| Compound | Space group | Case | experiment | Theory | Remark | Result |
|---|---|---|---|---|---|---|
| GaAlO₃ | R3m, No. 160 | - | - | DFT (PBEsol) | doubtful: it includes the strain energy of another functional's geometry | formation energy -2.46 eV/atom |
| W₄S₅Se₃ | P3m1, No. 156 | - | - | GFN1-xTB (tight binding) | - | calculated band gap 1.08 eV |
| MgZn₂O₃ | P3m1, No. 156 | biaxial ε∥ = -0.75%, (0001) plane | - | DFT (PBE) | - | lowest optical phonon at the zone centre (negative if imaginary) 82.18 cm⁻¹ |
| La₃Co₂ | R-3, No. 148 | - | - | DFT (r2SCAN) | - | density 7.108 g/cm³; mean distance to the nearest neighbour 2.665 Å; lattice constant a 8.965 Å; lattice constant c 16.15 Å; mean distance from the Co site to its 9 nearest neighbours 2.995 Å |
| Sn₂SSe | - | nanosheet | - | HSE03 | - | calculated smallest direct gap 1.595 eV |
| Hg₄S₃Te | I-42m, No. 121 | I-42m ordering | - | DFT (PBEsol) | - | energy relative to the P-4m2 order -1.525 meV/atom |
| Cd₂ZnSeTe₂ | P3m1, No. 156 | - | - | Stillinger-Weber (force field) | without LO-TO splitting | highest zone-center phonon frequency 292 cm-1 |
| EuSnO₂Cl₂ | P4mm, No. 99 | - | - | DFT (PBEsol) | - | largest spin moment on one atom 6.215 μB |
| HfNb₃O₈ | R-3m, No. 166 | - | - | DFT (r2SCAN) | - | density of states within about 0.4 eV of the Fermi level 0.551 states/eV per atom |
| SrTiO₃ | Amm2, No. 38 | - | SrTiO3 (Pm-3m): volume = 11.91 Å³/atom (diffraction) | DFT (LDA) | doubtful | volume 11.5 Å³/atom |
| Hf₂SnGeO₈ | Immm, No. 71 | biaxial ε∥ = -0.5%, (100) plane | - | DFT (r2SCAN) | - | volume 11.6 Å³/atom |
| ZrTiN2I2 | Pmm2 | - | - | PBE+D3(BJ) | - | lattice constant a 3.626 Å; lattice constant b 4.010 Å; lattice constant c 9.126 Å; density 5.269 g/cm³; mean distance to the nearest neighbour 2.335 Å; shortest distance from I to its first shell of neighbours 2.827 Å |
| Ni3Ag3GaBi | Pmm2 | at 2.5 GPa | - | PET-OMat-S (machine-learned potential) | - | volume 16.6 Å³/atom |
| CdHgZn₂S₄ | P3m1, No. 156 | biaxial ε∥ = +2%, (0001) plane | - | DFT (r2SCAN) | - | lattice constant a 4.046 Å; lattice constant c 13.04 Å; density 5.137 g/cm³; mean distance to the nearest neighbour 2.420 Å; shortest distance from Zn to its first shell of neighbours 2.328 Å; longest distance from Zn to its first shell of neighbours 2.431 Å |
| B₆P | R-3m, No. 166 | - | - | GLLB-SC | - | mean electron effective mass 0.37 m_e |
| Cr₂Br₅ | C2/c, No. 15 | - | - | DFT (LDA) | - | formation energy -0.87 eV/atom |